{"formula": "LaSnGe", "sg": "Cmcm", "xc": "r2SCAN", "energy of formation [eV per atom]": -0.73}
{"formula": "Ca8Ge7PO24", "sg": "P-1", "xc": "r2SCANh", "energy of formation [eV per atom]": -2.44}
{"formula": "K3Nb2S11", "sg": "C2/c", "xc": "r2SCAN+rVV10", "energy of formation [eV per atom]": -0.99}
{"formula": "Zr7GaC8", "sg": "Fm-3m, No. 225", "case": "no spin", "xc": "r2SCAN", "energy of formation [eV per atom]": -0.63}
{"formula": "Mg3Au6In", "sg": "P21/m, No. 11", "xc": "r2SCAN", "energy of formation [eV per atom]": -0.44}
{"formula": "ordered inverse spinel zinc orthostannate", "sg": "P4322, No. 95", "xc": "r2SCAN", "energy of formation [eV per atom]": -1.73}
{"formula": "C54 TiSi2", "sg": "Fddd", "xc": "PBEsol", "energy of formation [eV per atom]": -0.67, "experiment": "formation enthalpy -170 kJ/mol, or -0.59 eV per atom (give or take 0.029, by high-temperature calorimetry)"}
{"formula": "Y2Zr3Si4", "sg": "P21/c", "xc": "r2SCAN", "energy of formation [eV per atom]": -0.94}
{"formula": "Ag8CuHg4Ge3O16", "sg": "P1, No. 1", "xc": "r2SCAN", "energy of formation [eV per atom]": -0.64}
{"formula": "HfMo31S64", "sg": "P-6m2, No. 187", "xc": "r2SCAN+rVV10", "energy of formation [eV per atom]": -1.00}
{"formula": "Y4Te2Se", "sg": "R-3m", "xc": "r2SCAN", "energy of formation [eV per atom]": -1.43}
{"formula": "BaLaSn", "sg": "I4/mmm", "xc": "r2SCAN", "energy of formation [eV per atom]": -0.72}
{"formula": "ErFe5Al7", "sg": "Imm2, No. 44", "xc": "r2SCAN", "energy of formation [eV per atom]": -0.36}
{"formula": "AgCd3GaS5", "sg": "P1, No. 1", "xc": "r2SCAN+rVV10", "energy of formation [eV per atom]": -0.71}
{"formula": "Rb2MgCl4", "sg": "I4/mmm, No. 139", "xc": "r2SCAN", "energy of formation [eV per atom]": -2.25}
{"formula": "Cs2SrI4", "sg": "I4/mmm", "xc": "r2SCAN", "energy of formation [eV per atom]": -1.85}
{"formula": "B19 NbPt", "xc": "r2SCAN", "energy of formation [eV per atom]": -0.69}
{"formula": "face-centered cubic palladium", "xc": "r2SCAN", "energy of formation [eV per atom]": 0.00}
{"formula": "Ni2VO2(BO3)", "sg": "P21212", "xc": "r2SCAN+U", "energy of formation [eV per atom]": -2.01}
{"formula": "Hf2AlSi2", "sg": "P4/mbm, No. 127", "xc": "r2SCAN+rVV10", "energy of formation [eV per atom]": -0.59}
{"formula": "Er3Fe4Ge4", "sg": "Immm, No. 71", "xc": "r2SCAN", "energy of formation [eV per atom]": -0.53}
{"formula": "TaAl", "sg": "Cmmm, No. 65", "xc": "r2SCAN", "energy of formation [eV per atom]": -0.28, "experiment": "TaAl (phase not stated): formation enthalpy -19.2 kcal/mol (298 K)"}
{"formula": "Cu2CdGeTeSe3", "sg": "Cm, No. 8", "xc": "r2SCAN", "energy of formation [eV per atom]": -0.36}
{"formula": "half-Heusler YPdSb", "sg": "F-43m", "xc": "r2SCAN", "energy of formation [eV per atom]": -1.24}
{"formula": "K2SrSnTe4", "sg": "P21212, No. 18", "xc": "r2SCAN+rVV10", "energy of formation [eV per atom]": -1.12}
{"formula": "Sn15TaTe16", "sg": "R3m, No. 160", "xc": "r2SCANh", "energy of formation [eV per atom]": -0.19}
{"formula": "La2CuAl", "sg": "P21/m, No. 11", "xc": "r2SCAN", "energy of formation [eV per atom]": -0.29}
{"formula": "PbCd2Cl6", "sg": "P-31m", "xc": "r2SCAN+rVV10", "energy of formation [eV per atom]": -1.42}
{"formula": "HfVGe", "sg": "I4/mmm, No. 139", "xc": "r2SCAN", "energy of formation [eV per atom]": -0.70}
{"formula": "LiMnO(PO4)", "sg": "P-1", "xc": "r2SCAN+U", "energy of formation [eV per atom]": -2.27}
{"formula": "MoSi2-type Ti2Zn", "xc": "r2SCAN+rVV10", "energy of formation [eV per atom]": -0.18}
{"formula": "VNi15Al4", "sg": "R-3m, No. 166", "xc": "r2SCAN", "energy of formation [eV per atom]": -0.39}